DFT results

SmCa (space group P4/mmm, No. 123) was studied in PET-OMat-S (machine-learned potential), where its mean atomic volume equals 36.7 Å3/atom.

Within DFT (PBE), PbTiTa2Se8 (space group Cm) is found to have an enthalpy of formation of -0.62 eV atom⁻¹.

MgCdHgSe3 (space group P3m1, No. 156) was studied in PET-OMAD-S (machine-learned potential), where its enthalpy of formation equals -0.65 eV atom⁻¹.

α-quartz SiO2 (space group P3221) (+1.5% uniaxial strain along [0001]) was studied in DFT (PBEsol) (remark: without LO-TO splitting), where its highest Γ-point phonon frequency equals 1144 cm-1. Measurements on unstrained SiO2 (P3221) find a highest zone-centre phonon of 1157 cm⁻¹ (1.5 K, infrared reflectivity fit).

Within PET-OMat-S (machine-learned potential), Mg4S2SeTe (space group P3m1) (remark: without LO-TO splitting) is found to have a highest Γ-point phonon frequency of 350 cm-1.

Within MACE-MPA-0 (machine-learned potential), NbVGa6 (space group C2/m, No. 12) is found to have a mean atomic volume of 15.3 Å3/atom.

BaPbAl4Te8 (space group P422, No. 89) (-1.5% biaxial strain in the (001) plane) was studied in SevenNet-l3i5 (machine-learned potential), where its energy relative to the unstrained structure equals 2.127 meV per atom and its average in-plane normal stress (+ tensile, − compressive) equals -0.681 GPa.

TaWRu2 (space group Pmmm) (at 10 GPa) was studied in PET-OMat-S (machine-learned potential), where its mean atomic volume equals 15.0 Å3/atom.

rock-salt sodium bromide (space group Fm-3m, No. 225) (at 1.5 GPa) was studied in DFT (PBEsol), where its m_h* (harmonic average over directions) equals 0.896 mₑ.

Au3Ag2Cu2Sn2 (space group P3m1, No. 156) was studied in MACE-MPA-0 (machine-learned potential), where its mean atomic volume equals 18.0 Å3/atom.

In2O (space group Pn-3m) was studied in DFT (PBE), where its electronic DOS g(E_F) equals 0.474 states/eV per atom.

TiV3O8 (space group P2/m, No. 10) (-2.25% biaxial strain in the (001) plane) was studied in CHGNet 0.3.0 (machine-learned potential), where its mean atomic volume equals 10.3 Å3/atom.

Within PET-OMat-S (machine-learned potential), HfAlC2 (space group P4/mmm) (remark: without LO-TO splitting) is found to have a highest Γ-point phonon frequency of 688 cm-1.

WAl2 (space group Fm-3m, No. 225) was studied in DFT (PBE), where its frequency of the lowest Γ-point optical mode (negative values denote imaginary frequencies) equals 257.2 cm-1.

In2NSb (space group R3m) (+0.75% uniaxial strain along [11-20]) was studied in DFT (PBE) (remark: doubtful), where its Fermi velocity averaged over the Fermi surface equals 4.923 10⁵ m/s.

Within optB86b-vdW, CuSn2ZnO4 (space group P4mm, No. 99) is found to have an electronic DOS in a window of about ±0.2 eV centered on the Fermi energy of 0.235 states/eV per atom.